AlYZr₂ (P4/mmm, no. 123) by DFT-HSE06 => bulk modulus 80 GPa
Al₂Nb₃ (P4/mbm, no. 127) by MACE-MPA-0 (machine-learned potential) (remark: without LO-TO splitting) => highest zone-center phonon 424 cm-1
InKMgSr (F4̄3m, no. 216) by PET-OMat-S (machine-learned potential) => volume 36.2 Å³/atom
Co2RuSi2 (I4/mmm) by PET-OMat-S (machine-learned potential) => lowest optical phonon at the zone centre (negative if imaginary) -42.98 cm⁻¹
CaN₆ (P2₁/m, no. 11) by DFT-PBEsol (remark: doubtful: two programs disagree under PBEsol) => formation energy -0.22 eV/atom [lab value: CaN6 (Fddd): formation enthalpy = 3.5 kcal/mol (298 K)]
CuNiRh (P3m1, no. 156) by DFT (LDA) (remark: doubtful: it includes the strain energy of another functional's geometry) => formation energy 0.11 eV/atom
CuO₃Si (Pmma, no. 51) by HSE06+D3(BJ) (remark: not the ground state) => computed band gap 3.83 eV [lab value: CuO3Si (dehydrated dioptase, R-3): band gap = 3.52 eV (powder, 300 K, UV-VIS reflectance)]
Cs2TeO4 (I4/mmm) by mBEEF => hole mass (harmonic mean over directions) 1.918 m_e
BaB2HfO6 (R-3), +2% uniaxial strain along [11-20] by DFT-HSE06 => computed band gap 6.52 eV
GePb₂Sn (Pmm2, no. 25), under 1.5 GPa pressure by DFT-r2SCAN => volume 34.0 Å³/atom
InLi₃Na₂O₄ (C2, no. 5) by DFT-r2SCAN => volume 12.3 Å³/atom
KLi₂PS₄ (I4̄2m, no. 121) by DFT-HSE06 => formation energy -1.08 eV/atom